tetragonal CaSrSn2O6 (P4/mmm, tetragonal) (at 3 GPa) was studied in HSE06@PBE, where its calculated electronic band gap equals 3.15 eV. trigonal Au5Ni3Sn8 (P-3m1, trigonal) was studied in GGA-PBE, where its calculated electronic band gap equals 0.00 eV. Within GGA-PBEsol, cubic Rb2SnBr6 (+1.5% biaxial strain in the (110) plane) is found to have a calculated electronic band gap of 1.14 eV. Within GGA-PBEsol, a sheet of Sb2SeTe2 (+3% uniaxial strain along a shortest lattice vector) is found to have a calculated electronic band gap of 0.45 eV. spinel Mg2SiO4 was studied in PBE0, where its calculated electronic band gap equals 7.41 eV. When Mg2SiO4 (forsterite, Pnma) is measured, the band gap is 8.7 eV (300 K, normal-incidence specular reflectance). orthorhombic SnO (Pmn21, orthorhombic) was studied in r²SCAN+D3(BJ), where its calculated electronic band gap equals 1.58 eV. Experimentally, SnO (P4/nmm) has a band gap of 0.7 eV. tetragonal Al2PSb (P-4m2, tetragonal) was studied in HSE06@PBE, where its calculated electronic band gap equals 1.23 eV. Ta2GaC MAX phase (P63/mmc, hexagonal) was studied in GGA-PBEsol, where its calculated electronic band gap equals 0.00 eV. Within PBE0@PBE, trigonal MgCd3Zn2Te6 (P3m1, trigonal) (-1% biaxial strain in the (0001) plane) is found to have a calculated electronic band gap of 2.42 eV. Within HSE06@PBE, monoclinic Ga2PAs (Pm, monoclinic) (+2.4% biaxial strain in the (010) plane, other dimensions held) is found to have a calculated electronic band gap of 1.56 eV. Experimentally, unstrained Ga2PAs (alloy, F-43m) has a band gap of 2.0 eV (300 K). Within optB86b-vdW, ReMoSe4 (Pmma) (at 2 GPa) is found to have a calculated electronic band gap of 0.00 eV. Au3Ag2Cu2Al2 (P3m1) (at 6 GPa) was studied in DFT-LDA, where its calculated electronic band gap equals 0.00 eV. Within GGA-PBEsol, an atomically thin sheet of BiSbTe3 is found to have a calculated electronic band gap of 0.77 eV. Within PBE+D3, MgZn2O3 (Cm) is found to have a calculated electronic band gap of 1.45 eV. When MgZn2O3 (alloy, P63mc) is measured, the band gap is 3.99 eV (film, optical transmission). Within GW (G₀W₀@PBE), 2H-AlP (at 8 GPa) is found to have a calculated electronic band gap of 2.70 eV. In experiments on AlP (zincblende, F-43m) at ambient pressure, the band gap is 2.45 eV (298 K, indirect). Within PBE0@PBE, orthorhombic BaSnO3 (Imma, orthorhombic) (started as Pnma) is found to have a calculated electronic band gap of 3.31 eV. In the lab, BaSnO3 (perovskite, Pm-3m) shows a band gap of 3.1 eV. Within DFT-LDA, LuCoTeSe (P3m1) (on the lattice of ScCoTeSe) is found to have a calculated electronic band gap of 0.00 eV. Within DFT-LDA, orthorhombic Ti2SeS (Imm2, orthorhombic) (+1.5% biaxial strain in the (100) plane) is found to have a calculated electronic band gap of 0.00 eV. CsSbP2O8 (P-3) (+1.6% uniaxial strain along [0001]) was studied in GGA-PBEsol, where its calculated electronic band gap equals 3.20 eV. Within HSE, PbGeO3 (Pm-3m) (-1% uniaxial strain along [001]) is found to have a calculated electronic band gap of 0.86 eV. When PbGeO3 (phase not stated) is measured, the optical gap is 3.94 eV (powder, nanostructure, flower-like microstructures of nanorods 100-300 nm wide, optical absorption edge). monoclinic SnSi3Ge4 (Pm, monoclinic) was studied in r²SCAN, where its calculated electronic band gap equals 0.16 eV. wurtzite InP was studied in r²SCAN, where its calculated electronic band gap equals 0.95 eV. Measurements on InP (P63mc) find a band gap of 1.42 eV (nanostructure, 300 K, photoluminescence). orthorhombic Ru5Si3 (Pbam, orthorhombic) (+2.4% uniaxial strain along [001]) was studied in DFT-LDA, where its calculated electronic band gap equals 0.00 eV. cubic NaNdZr2O6 (Fm-3m, cubic) (at 15 GPa) was studied in GGA-PBE, where its calculated electronic band gap equals 0.00 eV. Li8Se3O (Pm-3m) (on the lattice of Li8S3O) was studied in RPBE, where its calculated electronic band gap equals 2.61 eV. Within GGA-PBE, GaAlSe3 (C2/m) (+2% biaxial strain in the (001) plane) is found to have a calculated electronic band gap of 0.00 eV. Within HSE06@PBE, trigonal WSSe (P3m1, trigonal) is found to have a calculated electronic band gap of 1.03 eV. Experiment gives WSSe (P3m1) an optical gap of 1.84 eV (film, 1 layer, photoluminescence band centre). Within r²SCAN, Pb4Se3Te (P4mm) is found to have a calculated electronic band gap of 0.46 eV. Within GGA-PBEsol, GaS (I4/mcm) (at 2 GPa) is found to have a calculated electronic band gap of 0.00 eV. When GaS (phase not stated) at ambient pressure is measured, the band gap is 2.5 eV (indirect, bulk). tetragonal KMgAs (P4/nmm, tetragonal) (+3% biaxial strain in the (100) plane) was studied in PW91, where its calculated electronic band gap equals 0.86 eV. Within GGA-PBE, tetragonal BaPbSn2O6 (P4/mmm, tetragonal) is found to have a calculated electronic band gap of 1.21 eV. Within HSE, trigonal MgSiN2 (P3m1, trigonal) (on the lattice of MgGeN2) is found to have a calculated electronic band gap of 2.09 eV. Experimentally, unstrained MgSiN2 (wurtzite-type superstructure, orthorhombic, Pna21) has a band gap of 5.6 eV (powder, X-ray absorption and emission spectroscopy).